pyrite platinum diphosphide | PBE | enthalpy of formation -0.72 eV per atom
MoSeTe [R3m, rhombohedral], 2D sheet, 3 layers | LDA | energy of cleavage 0.31 J/m2
SrSi2 [P4132], (001) surface, 6.5 Å film | LAK (remark: doubtful: it includes the strain energy of another functional's geometry) | specific surface energy 0.90 J/m2
Mg3TeO6 [R-3] | PBEsol | lattice constant a 8.618 Å | unit cell dimension c 10.37 Å | theoretical density 4.432 g/cm³ | mean NN distance 1.960 Å | mean bond length at the Te site for 6-fold coordination 1.931 Å; vs lab value: a = 8.597, c = 10.316 Å (rhombohedral Mg3TeO6 type, X-ray diffraction), density 4.47 g/cm³ (rhombohedral Mg3TeO6 type, X-ray density)
SnGeO4 [Cmmm], (010) surface, 10.0 Å film | PBE | specific surface energy 1.01 J/m2
Cs2Rb [Fmmm] | PBEsol | V/N 100.1 Å3/atom
sinoite (disilicon dinitride oxide), (110) facet, 18.9 Å film | PBE+D3(BJ) | VBM depth below vacuum 6.70 eV
L12 TiPd3 [Pm-3m, cubic], Hf_Ti, 1 in 8 | PBE (remark: doubtful: it includes the strain energy of another functional's geometry) | substitutional energy -0.97 eV
scandium monoselenide [I4/mmm, tetragonal], I_Se, under -1.6% of biaxial strain in the (001) plane, 1 in 16 | PBE | lattice constant a 3.810 Å | unit cell dimension c 5.552 Å | mean dopant–neighbour distance over the 6 closest atoms 2.942 Å | relative change in volume per atom 0.967 %
WSSe [Cm, monoclinic], 2D sheet, 3 layers | LDA (remark: doubtful) | CBM depth below vacuum 4.24 eV
Ti3CN2 [P-3m1, trigonal], V_C^{0}, 24-atom cell | r2SCAN | density of states N(E) averaged over approximately EF ± 0.4 eV 0.375 states/eV per atom
demicheleite-(I) (BiSI) [Pnma], (010) surface, 6.3 Å film | PBEsol | CBM depth below vacuum 4.11 eV; vs lab value: BiSI (Pnma): electron affinity 4.3 eV (film, nanostructure, UPS ionisation energy minus optical gap)
In2AlP3 [P3m1] | PBE | theoretical band gap Eg 1.26 eV
Mg2SSe [R3m, rhombohedral], In_Mg (next to 3 S and 1 Se), 1 in 14 | MACE-MPA-0 (machine-learned potential) | substitutional energy 2.17 eV
orthorhombic lanthanum scandium oxide [Pnma, orthorhombic] | PBEsol | lattice constant a 5.773 Å | unit-cell edge length b 8.047 Å | unit cell dimension c 5.642 Å | theoretical density 5.875 g/cm³ | mean NN distance 2.147 Å | mean bond length at the La site for 8-fold coordination 2.595 Å; vs lab value: a = 5.794, b = 8.095, c = 5.678 Å (295 K, on the paper's own axes), density 5.786 g/cm³ (perovskite, from unit-cell volume)
sulvanite copper niobium sulfide [P-43m, cubic], V_Nb^{0}, 32-atom cell, from the pure elements | PET-OMat-S (machine-learned potential) | ΔEf 5.71 eV